DFT results

[PBE+D3(BJ)] WS2 (P63/mmc), +1% biaxial strain in the (0001) plane: low-frequency dielectric constant = 11.8
[PBE+D3(BJ)] BiTeCl (P63mc), +4.5% biaxial strain in the (0001) plane (remark: doubtful): low-frequency dielectric constant = 29.1
[PBEsol] ordered AlP₀.₅As₀.₅ (P3m1), -1.5% biaxial strain parallel to (112̄0): low-frequency dielectric constant = 11.0
[PBEsol] CdF₂ (P3₁21) (remark: doubtful): low-frequency dielectric constant = 25.0; vs lab value: CdF2 (fluorite, Fm-3m): static permittivity = 8.49 (298 K)
[PBEsol] 3C-SiC (F-43m), +3% biaxial strain in the (111) plane, other dimensions held: low-frequency dielectric constant = 10.8; vs lab value: unstrained SiC (3C, F-43m): static permittivity = 9.7 (298 K)
[PBEsol] TaLi₃O₄ (Pmn2₁): low-frequency dielectric constant = 6.4
[PBEsol] T-YTaO4 (I41/a): low-frequency dielectric constant = 24.4
[PBEsol] wurtzite ZnSe (P6₃mc) (remark: doubtful): low-frequency dielectric constant = 10.0; vs lab value: ZnSe (F-43m): static permittivity = 9.1 (clamped)
[PBEsol] AlGaIn₂O₆ (P6̄m2), +1% biaxial strain parallel to (112̄0): low-frequency dielectric constant = 11.7
[PBEsol] cubic BP, uniaxially strained by -1.5% along [111], zero transverse strain: low-frequency dielectric constant = 9.5; vs lab value: unstrained BP (cubic, F-43m): static permittivity = 11 (298 K)
[PBEsol] YCl₃ (P6₃/m): low-frequency dielectric constant = 9.1
[PBE] half-Heusler FeTaSb (F4̄3m), +3% uniaxial strain parallel to [110]: low-frequency dielectric constant = 37.7
[PBEsol] cubic perovskite CaCsF₃ (Pm3̄m), shear strain of +1.12% between the [110] and [001] directions: low-frequency dielectric constant = 9.6
[PBE] ordered Sc₀.₅Ga₀.₅N (R3̄m): low-frequency dielectric constant = 53.0
[PBE] AuRb (Pm3̄m), +2.25% biaxial strain parallel to (001): low-frequency dielectric constant = 10.4
[PBE] wurtzite CuI, uniaxially strained by +3% along [0001], zero transverse strain (remark: doubtful): low-frequency dielectric constant = 8.1; vs lab value: unstrained CuI (phase not stated): static permittivity = 6.5 (4 K)
[r2SCAN] ZnMg₂O₃ (P3̄m1), -1% uniaxial strain parallel to [0001]: low-frequency dielectric constant = 13.2
[PBEsol] NbCs₃O₈ (I4̄2m), fixed Rb₃NbO₈ cell: low-frequency dielectric constant = 7.4
[PBE+D3(BJ)] SnHfS₄ (P3̄m1), at a pressure of 1 GPa: low-frequency dielectric constant = 22.3
[LDA] Ba₂CsPBr₂ (P6̄m2) (remark: doubtful): low-frequency dielectric constant = 11.3
[PBE+D3(BJ)] MoWS₂Se₂ (Cm): low-frequency dielectric constant = 13.4
[LDA] ZnCdMg₆S₈ (Cmmm) (remark: doubtful): low-frequency dielectric constant = 19.8
[PBEsol] t-ZrO₂, +1% uniaxial strain parallel to [100]: low-frequency dielectric constant = 57.8; vs lab value: unstrained ZrO2 (tetragonal, P42/nmc): static permittivity = 26 (ceramic, 298 K, at 100 kHz)
[PBEsol] ordered Ga₀.₅Al₀.₅P (P3m1): low-frequency dielectric constant = 11.6
[PBE] Ba3CaF8 (Pm-3m): low-frequency dielectric constant = 10.6
[r2SCAN] stishovite (SiO₂), +1.2% uniaxial strain parallel to [110]: low-frequency dielectric constant = 11.1; vs lab value: unstrained SiO2 (amorphous): static permittivity = 3.9 (298 K)
[PBEsol] HfSnGe2O8 (Cmm2), +2.25% biaxial strain in the (001) plane: low-frequency dielectric constant = 20.8
[PBEsol] ZrHfGe₂O₈ (I4̄m2): low-frequency dielectric constant = 14.2
[PBE] BeCd₂S₂Se (P3m1) (remark: doubtful): low-frequency dielectric constant = 12.0
[PBEsol] matlockite-type SrFCl (P4/nmm): low-frequency dielectric constant = 8.8; vs lab value: static permittivity = 7 (along c)
[PBE] ordered Mg₀.₇₅Zn₀.₂₅O (Pm3̄m), +1.6% biaxial strain parallel to (001): low-frequency dielectric constant = 15.7
[PBE] alpha-quartz BeF₂ (P3₁21), shear strain of +2.25% between the [112̄0] and [0001] directions: low-frequency dielectric constant = 3.4